1. Ba3Sc2Bi4 in C2/m: GW (G0W0 from PBE) theoretical band gap 1.1 eV
2. C5H13Cl3N2Zn in #4, at 6 GPa: optB88-vdW theoretical band gap 5.7 eV
3. Sr2MnNbO6 in I4/m: HSE06 hybrid DFT theoretical band gap 2.0 eV
4. Ti3Ru4Ir2Al3 in #164, at the lattice parameters of Ti3Ru4Ni2Al3: DFT (PBEsol) theoretical band gap 0.0 eV
5. hcp Ru in P63/mmc, +0.8% biaxial strain in the (0001) plane: HSE06 hybrid DFT theoretical band gap 0.0 eV [lab value: unstrained Ru (P63/mmc): band gap = 0 eV (a metal, no gap)]
6. Ti5CrMn6 in #71: DFT-LDA theoretical band gap 0.0 eV
7. Hf3S5Te in #156: HSE06 hybrid DFT theoretical band gap 0.0 eV
8. RbO3I in #160, at the lattice parameters of KO3I: HSE06 hybrid DFT theoretical band gap 3.5 eV [lab value: unstrained RbO3I (R3m): optical gap = 4.0 eV (at an unstated temperature)]
9. Ag5Cu2 in #139: r2SCAN meta-GGA theoretical band gap 0.0 eV
10. IBr3 in #2, at 2 GPa: r2SCAN+rVV10 theoretical band gap 1.2 eV
11. WAlO4 in #12, (100) biaxial strain, ε = +2%: DD-r2SCANH theoretical band gap 2.6 eV
12. Pb2Ge3C in #156: DFT (PBEsol) theoretical band gap 0.0 eV